SrHgF3 (space group P-3m1) by r2SCAN meta-GGA -> net magnetization 0.00 μB per atom
Ca2NiN2 (space group I4/mmm) by DFT (PBE) -> volume per atom 15.5 Å³ per atom [observed: volume 15.56 Å³/atom (297 K, diffraction)]
CuMn₂SbO₆ (space group #146) by r2SCAN meta-GGA -> mass density 5.86 g/cm^3, energy above the lowest-energy combination of other phases 93 meV/atom, cohesive energy 4.58 eV per atom
Cs₂CuPdBr₅ (space group #123) by r²SCAN+rVV10 -> E_f -1.14 eV per atom
TlFeCl3F (space group Amm2) by r²SCAN+U+rVV10 -> highest magnetic moment on any atom 3.88 μB, magnetisation μ0M 0.00 T, min(E_non-FM) − EFM -143 meV per magnetic atom
HfZr₂NbAl₃ (space group #187) by r2SCAN meta-GGA -> E_f -0.42 eV per atom
Na₂SnS₃ (space group #12) by r2SCAN meta-GGA -> mass density 3.40 g/cm^3, energy above the lowest-energy combination of other phases -41 meV/atom, cohesive energy 3.41 eV per atom [observed: Na2SnS3 (α (low-temperature), monoclinic, C2/c): density 3.39 g/cm³ (experimental density)]
Ni2AlO4 (space group Fd-3m) by r2SCAN meta-GGA -> volume per atom 9.5 Å³ per atom
BaSnCl₆ (space group #176), start: r²SCAN by GW (G₀W₀@r²SCAN) -> calculated bandgap 5.39 eV
ordered Zr₃N₃I₁.₅Cl₂.₅ (space group #1) by r²SCAN+rVV10 -> volume per atom 22.4 Å³ per atom
Ba₂FeTiO₆ (space group #166), element: Fe by r²SCAN, contact part -> contact contribution to the magnetic hyperfine field at the Fe site 27.5 T
TlAlSi₂Te₅ (space group #1) by r²SCAN+rVV10 -> volume per atom 33.0 Å³ per atom
Cr₆GeSe (space group #200) by DFT (PBE) -> E_f 0.06 eV per atom
KMnGa2As (space group P4/mmm) by r2SCAN meta-GGA -> E_f -0.41 eV per atom
Na₂Nb₃Tc₃Te₆ (space group #174) by HSE06 hybrid DFT -> calculated smallest direct gap 0.91 eV, calculated band gap including spin-orbit coupling 0.73 eV
Zr₇Ge₂As₂Te₆ (space group #166) by DFT (PBE) -> volume per atom 26.1 Å³ per atom
inverse spinel NiCo₂O₄ (space group #74) by r²SCAN+U -> mass density 5.91 g/cm^3 [observed: NiCo2O4 (spinel, Fd-3m): density 5.99 g/cm³ (powder, theoretical (X-ray) density)]
Y₃Co₂Ge₃ (space group #63) by r2SCAN meta-GGA -> highest magnetic moment on any atom 1.32 μB, magnetisation μ0M 0.00 T, absolute DOS spin polarization at EF 0.0 %, min(E_non-FM) − EFM -5 meV per magnetic atom
Tl₄CrMoCl₈ (space group #99) by r²SCAN+U+rVV10 -> E_f -1.11 eV per atom
LiBH₄ (space group #216) by r²SCAN+D4 -> net magnetization 0.00 μB per atom
CrTiOBr₇ (space group #42) by DFT (PBE) -> net magnetization 0.10 μB per atom
KCuTiSe₃ (space group #36), temperature: 300 by Boltzmann equation in PET-MAD (on a structure that the potential relaxed and DFT didn't) -> Tr(κL)/3 at 300 K (BTE, ML interatomic potential) 1.30 W m⁻¹ K⁻¹, largest principal value of the lattice thermal conductivity tensor at 300 K (machine learning interatomic potential, phonon BTE) 2.60 W m⁻¹ K⁻¹, Boltzmann-transport lattice thermal conductivity κl along the poorest-conducting direction at 300 K from a machine-learned force field 0.40 W m⁻¹ K⁻¹, κL anisotropy (max/min) at 300 K from the phonon BTE with an ML potential 6.36, mean lattice contribution to the thermal conductivity at 300 K with all elements monoisotopic (Boltzmann equation, machine-learnt potential) 1.30 W m⁻¹ K⁻¹, mode-averaged relative phonon linewidth ⟨Γ/ω⟩ (MLFF + BTE, 300 K) 4.5 %
W₃Re₄B₃ (space group #186) by r2SCAN meta-GGA -> volume per atom 12.3 Å³ per atom
Co₂Rh₂Pt (space group #92) by r2SCAN meta-GGA -> mass density 13.09 g/cm^3, cohesive energy 5.26 eV per atom, DOS at the Fermi level 0.863 per eV per atom
SrCr2O7 (space group P42/nmc) by r2SCAN meta-GGA -> E_f -2.21 eV per atom
MoO3 (space group R3c) by r2SCAN meta-GGA -> net magnetization 0.00 μB per atom
CaWO₄ (space group #141) by r2SCAN meta-GGA -> G 29 GPa, modulus of elasticity in tension 78 GPa [observed: CaWO4 (I41/a): shear modulus 37 GPa, Young's modulus 96 GPa]
BaTlGeH (space group P3m1) by HSE06 hybrid DFT -> volume per atom 24.6 Å³ per atom
beta-In2Se3 (space group R-3m) by DFT (PBE) -> calculated bandgap 0.36 eV [observed: band gap 1.42 eV (β, single crystal, extrapolated to 0 K, assuming intrinsic conduction, electrical conductivity)]
BaFe₂O₄·H₂O (space group #8) by r²SCAN+rVV10 -> mass density 4.60 g/cm^3, cohesive energy 4.94 eV per atom
K₂CaSnO₄ (space group #10) by r2SCAN meta-GGA -> net magnetization 0.00 μB per atom
Ca₂RhNbO₆ (space group #11), start: r²SCAN by GW (G₀W₀@r²SCAN) -> calculated bandgap 1.69 eV